1. aluminum antimonide: PBE (remark: without LO-TO splitting) highest Γ-point phonon frequency 304 1/cm [observed: highest zone-centre phonon = 319 cm⁻¹ (infrared reststrahlen reflectivity)]